{"compound": "VPd3", "space_group": "Pm-3m", "method": "DFT-PBEsol", "remark": "without LO-TO splitting", "maximum zone-center phonon frequency (no LO-TO splitting) [1/cm]": 221}
{"compound": "Ga5InAs6", "space_group": "P3m1", "method": "PET-OMat-S (machine-learned potential)", "remark": "without LO-TO splitting", "maximum zone-center phonon frequency (no LO-TO splitting) [1/cm]": 258}
{"compound": "SmScIr4", "space_group": "F-43m", "method": "PET-OMat-S (machine-learned potential)", "remark": "without LO-TO splitting", "maximum zone-center phonon frequency (no LO-TO splitting) [1/cm]": 225}
{"compound": "anti-NiAs-type niobium nitride", "method": "PET-MAD-S 1.6 (machine-learned potential)", "remark": "without LO-TO splitting", "maximum zone-center phonon frequency (no LO-TO splitting) [1/cm]": 663}
{"compound": "CsCu2Cl3", "space_group": "Cmcm", "method": "DFT-PBE", "remark": "without LO-TO splitting", "maximum zone-center phonon frequency (no LO-TO splitting) [1/cm]": 272}
{"compound": "indium monosulfide", "space_group": "C2/m", "system": "+2% isotropic strain within the (010) plane", "method": "CHGNet 0.3.0+D3(BJ) (machine-learned potential)", "remark": "doubtful: it relaxed to a cell whose proportions differ from the given one's by over 8%; without LO-TO splitting", "maximum zone-center phonon frequency (no LO-TO splitting) [1/cm]": 171, "lab value": "unstrained InS (Pnnm): highest zone-centre phonon = 317.6 cm⁻¹ (single crystal, 300 K, Raman scattering)"}
{"compound": "ScBN2", "space_group": "P3m1", "system": "constrained to the AlBN2 lattice", "method": "DFT-PBE", "remark": "without LO-TO splitting", "maximum zone-center phonon frequency (no LO-TO splitting) [1/cm]": 1243}
{"compound": "aluminum nitride", "system": "+0.8% isotropic strain within the (11-20) plane", "method": "PBE+D3", "remark": "without LO-TO splitting", "maximum zone-center phonon frequency (no LO-TO splitting) [1/cm]": 715, "lab value": "AlN (F-43m): highest zone-centre phonon = 646 cm⁻¹ (film, infrared spectroscopic ellipsometry)"}
{"compound": "rock-salt indium arsenide", "space_group": "Fm-3m", "system": "+0.8% isotropic strain within the (111) plane", "method": "DFT-PBEsol", "remark": "without LO-TO splitting", "maximum zone-center phonon frequency (no LO-TO splitting) [1/cm]": 120, "lab value": "unstrained InAs (F-43m): highest zone-centre phonon = 217 cm⁻¹ (at room temperature, by Raman scattering)"}
{"compound": "Fe4Co3Pd", "space_group": "P4/mmm", "method": "MACE-MPA-0 (machine-learned potential)", "remark": "without LO-TO splitting", "maximum zone-center phonon frequency (no LO-TO splitting) [1/cm]": 255}
{"compound": "Ga4Al3As7", "space_group": "R3m", "system": "ordered R3m structure with 14% unlike-atom pairs", "method": "PET-MAD-S 1.6+D3(BJ) (machine-learned potential)", "remark": "without LO-TO splitting", "maximum zone-center phonon frequency (no LO-TO splitting) [1/cm]": 389}
{"compound": "SrAg2ZrSn2", "space_group": "R3m", "method": "MACE-MPA-0 (machine-learned potential)", "remark": "without LO-TO splitting", "maximum zone-center phonon frequency (no LO-TO splitting) [1/cm]": 160}